DFT results

DFT-PBEsol gives TaWTi2Si4 (space group Pmm2) a density of states within about 0.2 eV of the Fermi energy of 0.447 states/eV per atom. MS2 gives rock-salt silver monochloride (space group Fm-3m) a calculated electronic band gap of 1.16 eV. In experiments on it, the band gap is 3.25 eV (rock salt, indirect). DFT-PBE gives low quartz (silicon(IV) oxide) a cell length a of 5.029 Å, a lattice constant c of 5.518 Å, a density of 2.476 g/cm3, a mean distance to the closest neighbouring atom of 1.625 Å and a minimum Si–neighbor distance d_min of 1.625 Å. In experiments on it, a = 4.913 Å (low quartz (α-quartz)) and the density is 2.65 g/cm³ (β-quartz (low-temperature, trigonal), 298 K). SCAN gives ReCl6 (space group R-3) (remark: doubtful: the run may have ended in a false, metastable or unconverged electronic or spin state) a magnetic moment of 0.00 μ_B/atom. DFT-PBE predicts that Cu3Au-type TaIr3 has an elastic constant C44 of 253.2 GPa, a Poisson's ratio (Voigt–Reuss–Hill average) of 0.236, a longitudinal sound speed in the polycrystalline material of 5.398 km/s, a speed of sound (shear waves, polycrystal) of 3.175 km/s and a θD from the mean sound velocity of 423.8 K. hybrid DFT (HSE06) predicts that PTaC2 (space group R3m) has a calculated electronic band gap of 0.00 eV. PBE+D3(BJ) gives Cu2WS2Se2 (space group Fmm2) ([010] axis strained uniaxially by +0.8%) a distance from selenium to the furthest atom in its first coordination sphere of 2.438 Å and a mean lateral strain ε_lat of -0.233 %. DFT-PBEsol predicts that PtPd2NiSi4 (space group P4mm) (-3.6% biaxial strain in the (001) plane, other dimensions held) (remark: doubtful: the k-mesh, or the interpolation on it, may be too coarse) has a density of states within about 0.2 eV of the Fermi energy of 0.252 states/eV per atom. DFT-PBEsol gives HfNb2N3 (space group I4/mmm) a density of states within about 0.2 eV of the Fermi energy of 0.364 states/eV per atom. BLYP predicts that ZrNi6Si6 (space group P6/mmm) has a ΔHf of -0.32 eV per atom. MACE-MPA-0+D3(BJ) (machine-learned potential) gives MgZnSc4O8 (space group F-43m) a wavenumber of the lowest-lying optical phonon at the Brillouin zone centre (negative if imaginary) of 112.0 cm^-1. DFT-PBE gives MnPtAs (space group P-62m) (spin-restricted) a mean atomic volume of 14.9 Å^3/atom. PBE0@PBE gives h-BN (space group P63/mmc) (+1.5% uniaxial strain along [1-100], other dimensions held) a calculated lowest direct bandgap of 5.515 eV. In the lab, BN (hexagonal (layered), P63/mmc) shows a smallest direct gap of 6.42 eV (film, 300 K, photocurrent excitation spectroscopy). PBE+D3(BJ) gives In2Ga2SSe3 (space group R3m) an electron effective mass m* of 0.10 m_0. DFT-PBEsol gives ordered Mg0.125Zn0.875O (space group P3m1) ((0001)-plane biaxial strain: -1%) a calculated electronic band gap of 0.84 eV. PBE+D3(BJ) gives Sb2Se2Te (space group R3m) (cell parameters taken from Ga2Se2Te) a density of states within about 0.2 eV of the Fermi energy of 0.222 states/eV per atom. DFT (LDA) gives NaZn2In2 (space group I4/mmm) (cell parameters taken from NaZn2Al2) a density of states within about 0.2 eV of the Fermi energy of 0.342 states/eV per atom. DFT (r2SCAN) gives LuAlO3 (space group R32) a calculated electronic band gap of 4.86 eV. hybrid DFT (HSE06) gives In4ScAlN6 (space group P3m1) (at a pressure of 10 GPa) a calculated electronic band gap of 1.93 eV. DFT-PBE predicts that ordered Hf0.25Ti0.75O2 (space group Cmmm) ((010)-plane biaxial strain: +1.5%) has a hole eff. mass (directional harmonic avg.) of 2.618 m_0, a strain energy of 8.327 meV/atom and a half-trace of the in-plane stress tensor (compression negative) of 8.071 GPa. DFT-PBE predicts that SrMgCuAs2 (space group P3m1) has a ΔHf of -0.64 eV per atom. DFT-PBEsol predicts that KLaZr2O6 (space group I-42m) (biaxially strained by +2.4% in the (001) plane, cell otherwise fixed) (remark: doubtful: two programs disagree under PBEsol) has a strain energy of 16.04 meV/atom. MACE-MPA-0 (machine-learned potential) predicts that Mg2CdZnO4 (space group P4/mmm) (-1% biaxial strain in the (110) plane) has a mean atomic volume of 10.9 Å^3/atom. DFT (LDA) gives SnSi3 (space group R-3m) (remark: without LO-TO splitting) a highest Γ-point phonon frequency of 508 cm^-1.